Formula  Space group  System  measured  Method  Remark  Calculated energy gap [eV]
V3Ga2  P4/mbm  (100) surface, 6.5 Å film  -  HISS  -  0.0
Hf2IrSi2  P4/mbm  (100) surface, 6.2 Å film  -  hybrid DFT (HSE06)  -  0.0
AgCu$_2$Sn$_4$  #166  -  -  DFT (r2SCAN)  -  0.0
CoSe2  C2/m  (001) surface, 8.0 Å film  bulk CoSe2 (Pa-3): band gap 0 eV (a metal, no gap)  HSE03  -  0.0
WPtAu  #129  -  -  TM  -  0.0
BeGeN$_2$(1 0 0) slab  #33  film thickness 7.7 Å  bulk BeGeN2 (Pmc21): band gap 4.9 eV (powder, diffuse reflectance)  HISS  -  3.2
SnTeS$_4$  #10  ultrathin sheet, 1-layer  -  HSE12s  -  1.3
MoSSe  #58  ultrathin sheet, 1-layer  MoSSe (P3m1): optical gap 1.78 eV (film, 1 layer, 0 K, photoluminescence of the neutral exciton)  r2SCAN+D3(BJ)  -  1.7
CrRuPt$_4$  #38  -  -  DFT-PBEsol  -  0.0
Ti$_6$RuCu$_5$(0 1 0) slab  #35  film thickness 13.1 Å  -  hybrid DFT (HSE06)  -  0.0
PdPt$_3$Ge$_2$  #26  -  -  HISS  -  0.0
WCo$_8$  #139  -  -  DFT (LDA)  -  0.0
Sn$_3$GeSi$_2$  #8  -  -  hybrid DFT (HSE06)  doubtful  0.2
LaSc$_3$Al$_4$O$_{12}$  #229  -  -  DFT-PBEsol  -  1.7
NbPt$_2$(1 1 0) slab  #139  film thickness 11.9 Å  -  r2SCAN+rVV10+SOC  -  0.0
Pd$_7$SnP$_2$(1 1 0) slab  #69  film thickness 7.9 Å  -  hybrid DFT (HSE06)  -  0.0
Ta$_2$Ni$_3$(1 0 0) slab  #129  film thickness 9.4 Å  -  hybrid DFT (HSE06)  -  0.0
SrPbSe2  R-3m  (11-20) surface, 8.7 Å film  -  hybrid DFT (HSE06)  -  2.5
Ni$_3$In$_4$(1 1 0) slab  #12  film thickness 7.8 Å  -  hybrid DFT (HSE06)  -  0.0
SrCu$_4$Sn$_2$(1 0 1) slab  #140  film thickness 14.0 Å  -  DFT-PBEsol  -  0.0
HfAgGe2  P4/nmm  (101) surface, 10.7 Å film  -  hybrid DFT (HSE06)  -  0.0
Ti4CuAg11  Pm-3m  -  -  DFT (r2SCAN)  -  0.0
Zr$_3$Pt$_3$ZnAl$_2$  -  slab model of the (010) surface, ~12 Å thick ({10-10} of the parent hexagonal lattice), outermost Pt replaced by Cu  -  hybrid DFT (HSE06)  -  0.0
LaAu  -  slab model of the (001) surface, around 9 Å in thickness  -  DFT (r2SCAN)  -  0.0
Pt$_5$PdGe$_2$Si  #38  -  -  DFT-PBEsol  -  0.0
Mg3ZnIn  C2/m  (001) surface, 9.3 Å film  -  hybrid DFT (HSE06)  -  0.0
TiRh$_2$Si(1 0 0) slab  #139  film thickness 7.8 Å  -  hybrid DFT (HSE06)  -  0.0
Sr6Sb3O2  I4/mmm  (101) surface, 4.9 Å film  -  HISS  -  0.0
Ba2Pt  -  (11-20) film, about 9 Å thick, with Pd for the outermost Pt  -  hybrid DFT (HSE06)  -  0.0
SrCu$_2$As$_2$  -  slab model of the (100) surface, slab thickness of about 11 Å, indexed in the ordered cell, Cu atoms nearest the surface replaced with Pd  -  TASK  -  0.0
ordered Cs$_{0.6}$Rb$_{0.4}$I(1 0 0) slab  #12  film thickness 7.6 Å  -  GW (G0W0@r2SCAN)  doubtful  5.7
In$_3$AlGa$_3$P$_2$As$_5$  #8  -  -  DD-RSH-CAM  -  1.3